First-principles data

Calculations on silver platinum oxide (AgPt₃O₆) (Cmmm, orthorhombic) with r2SCAN yield a formation enthalpy of -0.6 eV/atom.
Calculations on strontium iron indium oxide (Sr₂FeInO₅) (Ima2, orthorhombic) with r2SCAN yield a formation enthalpy of -2.3 eV/atom.
With vdW-DF-cx, we obtain for lanthanum ruthenium iodide (LaRuI) (P3̄m1, trigonal) a formation enthalpy of -0.7 eV/atom.
With HSE06, we obtain for 4H-strontium manganese trioxide (P6₃/mmc, hexagonal) an average volume per atom of 12 Å³/atom. Experiment gives it a volume of 11.64 Å³/atom (diffraction).
Calculations on orthorhombic cadmium diphosphide with r2SCAN yield a mass per unit volume of 4.13 g/cm^3, an energy relative to competing phases of -45 meV/atom and a cohesion energy of 2.82 eV/atom. As measured, it has a density of 4.19 g/cm³ (α, single crystal, directly measured density).
With r2SCAN, we obtain for tantalum niobium rhenium boride (TaNbReB) (Amm2, orthorhombic) a formation enthalpy of -0.6 eV/atom.
With r2SCAN+rVV10, we obtain for CsRaI3 (P63/mmc) an average volume per atom of 47 Å³/atom.
Calculations on sodium barium niobium nitride (Na₃Ba₂NbN₄) (C2/c, monoclinic) with r2SCANh yield a calculated band gap Eg of 3.1 eV.
With r2SCAN, we obtain for the Li-Ni-In compound LiNiIn₂ (Fm3̄m, cubic) a mass per unit volume of 7.64 g/cm^3, an energy relative to competing phases of 22 meV/atom, a cohesion energy of 3.03 eV/atom and a DOS at the Fermi level of 0.25 per eV per atom.
With r2SCAN, we obtain for L21 Rh₂MnSi a mass per unit volume of 9.12 g/cm^3, a cohesion energy of 5.44 eV/atom and a DOS at the Fermi level of 0.271 per eV per atom.
Calculations on titanium oxide (Ti₃O) (Immm, orthorhombic) with r2SCAN yield an average volume per atom of 14 Å³/atom. Experimentally, Ti3O (P-31c) has a volume of 13.72 Å³/atom (diffraction).
Calculations on the K-Rh-Zn compound KRhZn₄ (P4/mmm, tetragonal) with r2SCAN yield an average volume per atom of 23 Å³/atom.
With r2SCAN+U fit to orders, mean field, we obtain for orthorhombic lanthanum iron oxide (transition: Néel) a MFA antiferromagnetic transition temperature T_N by energy-mapping analysis of 888 K.
With r2SCAN, we obtain for lanthanum iridium platinum arsenide (La₂IrPtAs₂) (P3̄m1, trigonal) an average volume per atom of 22 Å³/atom.
Calculations on barium cadmium arsenide (BaCd₂As₂) (I4/mmm, tetragonal) with r2SCAN yield an average volume per atom of 27 Å³/atom.
Calculations on TiMo2H6 (Immm) with r2SCAN yield a K0 of 192 GPa.